Task: estimate the PBEsol+DMFT result for inverse Heusler Fe$_{2}$CoSi (F$\bar{4}$3m) ((001) in-plane biaxial strain of +0.75%).
Answer: largest lasting moment of a d shell in the paramagnet 2.423 μB and largest instantaneous moment of a d shell 2.663 μB

Task: estimate the GGA-PBEsol result for PdPbF6 (R-3).
Answer: calculated smallest direct gap 1.862 eV

Q: What does r2SCAN+D3(BJ) give for TaIrRhZn (Imm2)?
A: The volume is 14.5 Å³/atom.

Q: What does HSE06 give for SrAgIn (Imm2) ((001) in-plane biaxial strain of -2.25%)?
A: The density of states within about 0.2 eV of the Fermi level is 0.492 states/eV per atom, the energy relative to the unstrained cell is 6.239 meV/atom and the mean in-plane stress, positive in tension is -1.426 GPa.

Q: What does HISS give for AgAl$_{3}$ (P2$_{1}$/m)?
A: The calculated band gap is 0.00 eV.

Task: estimate the r²SCAN result for RbK2TlBr4 (P2/m).
Answer: volume 37.7 Å³/atom

Task: estimate the GGA-PBEsol result for Ga$_{4}$SnSb$_{2}$Te (I$\bar{4}$2m).
Answer: elastic constant C44 34.18 GPa, Poisson's ratio (Hill average) 0.258, longitudinal speed of sound in a polycrystal 3.889 km/s, transverse speed of sound in a polycrystal 2.222 km/s and elastic Debye temperature 239.1 K

Task: estimate the GGA-PBEsol result for KAlTe$_{2}$ (C2).
Answer: volume 41.3 Å³/atom

Q: What does AM05 give for Rb$_{2}$AgZrOF$_{5}$ (I4mm)?
A: The volume is 18.6 Å³/atom.

Q: What does GGA-PBEsol give for KNaZrCl$_{6}$ (I$\bar{4}$)?
A: The mean electronic relative permittivity is 3.076, the long-wavelength refractive index (mean over directions) is 1.754 and the birefringence (extraordinary less ordinary index) is -0.003.

Task: estimate the GGA-PBEsol result for BaPdZn$_{2}$ (R$\bar{3}$m) (constrained to the BaCuZn$_{2}$ lattice).
Answer: density of states within about 0.2 eV of the Fermi level 0.631 states/eV per atom, mean Fermi velocity 4.786 10⁵ m/s, Drude plasma energy (mean over directions) 4.815 eV, Drude plasma energy (in the basal plane) 5.484 eV, Drude plasma energy (along c) 3.066 eV and resistivity times mean free path, ρλ (mean over directions) 13.68 10⁻¹⁶ Ω m²

As measured, unstrained Cu2O (cubic, Pn-3m) has a band gap of 2.17 eV (298 K).
Task: estimate the LDA result for cuprite cuprous oxide (shear strain of +3% between the [110] and [001] directions).
Answer: calculated smallest direct gap 0.615 eV

Q: What does rSCAN give for TiTaPtAl5 (P4/mmm)?
A: The density of states within about 0.2 eV of the Fermi level is 0.689 states/eV per atom.

Task: estimate the HSE06 result for Cs$_{2}$Ga$_{2}$BrCl$_{5}$ (P1) ((001) in-plane biaxial strain of +2%).
Answer: calculated smallest direct gap 4.768 eV

Q: What does r²SCAN give for cubic cesium hafnium bromide?
A: The volume is 36.7 Å³/atom.

Task: estimate the LDA result for In2BiS (R-3m).
Answer: volume 25.1 Å³/atom

Q: What does r2SCAN+SOC give for LuScHfC$_{2}$ (Imm2)?
A: The density of states within about 0.4 eV of the Fermi level is 0.354 states/eV per atom and the energy of mixing from Sc2HfC2 and Lu2HfC2 in the Immm structure is 9.111 meV/atom.

Q: What does HISS give for Sr$_{2}$Zn$_{3}$O$_{5}$ (Immm)?
A: The calculated band gap is 2.79 eV.

Task: estimate the r²SCAN result for Sr$_{2}$NiZnN (P4/mmm).
Answer: lattice constant a 5.420 Å, lattice constant c 3.578 Å, density 4.949 g/cm³, mean distance to the nearest neighbour 2.449 Å and mean distance from Ni to its 2 nearest neighbours 1.789 Å

Task: estimate the r2SCAN+D4 result for In$_{2}$AsP (P4/mmm).
Answer: volume 21.6 Å³/atom

Q: What does r²SCAN give for Ca2AuSb (Fm-3m) (on the lattice of Ca2AuBi)?
A: The calculated band gap is 0.51 eV.

Task: estimate the optB88-vdW result for Au$_{3}$Zn$_{2}$ (C2/m).
Answer: density of states within about 0.4 eV of the Fermi level 0.245 states/eV per atom

Q: What does SevenNet-0 (machine-learned potential) give for Cd$_{3}$Hg$_{2}$SeTe$_{4}$ (R3m)?
A: The lowest optical phonon at the zone centre (negative if imaginary) is 16.09 cm⁻¹.

Task: estimate the GGA-PBEsol result for MgMn$_{4}$Se$_{2}$Te$_{3}$ (I$\bar{4}$m2).
Answer: net magnetic moment 1.96 μB/atom

Q: What does HSE06 give for Ti$_{3}$InN (Pmmm) (remark: doubtful: it includes the strain energy of another functional's geometry)?
A: The formation energy is -0.95 eV/atom.

Q: What does r²SCAN give for yttrium trialuminide (R$\bar{3}$m)?
A: The elastic constant C33 is 180.7 GPa, the elastic constant C44 is 69.25 GPa, the Poisson's ratio (Hill average) is 0.168, the longitudinal speed of sound in a polycrystal is 6.915 km/s, the transverse speed of sound in a polycrystal is 4.367 km/s and the elastic Debye temperature is 535.5 K.

Q: What does GGA-PBEsol give for Ba$_{3}$VSe$_{5}$ (I4/mcm)?
A: The lowest optical phonon at the zone centre (negative if imaginary) is 38.39 cm⁻¹.

Measurements on Bi2GeO5 (Cmc21) find a volume of 14.46 Å³/atom (diffraction).
Q: What does r²SCAN give for Bi$_{2}$GeO$_{5}$ (Cmc2$_{1}$)?
A: The volume is 14.6 Å³/atom.

Q: What does SevenNet-l3i5 (machine-learned potential) give for BaCuGa (P$\bar{6}$m2) (remark: doubtful: it relaxed to a cell whose proportions differ from the given one's by over 8%)?
A: The lowest optical phonon at the zone centre (negative if imaginary) is 71.07 cm⁻¹.

Task: estimate the AM05 result for ScCoRhSi$_{2}$ (I$\bar{4}$m2).
Answer: volume 14.2 Å³/atom

Task: estimate the GGA-PBEsol result for Ta2VPt (P4/mmm).
Answer: formation energy -0.32 eV/atom

Task: estimate the GGA-PBEsol result for Sc$_{2}$MgSi$_{2}$ (P4/mbm) (constrained to the Sc$_{2}$AlSi$_{2}$ lattice) (remark: doubtful).
Answer: density of states within about 0.2 eV of the Fermi level 0.385 states/eV per atom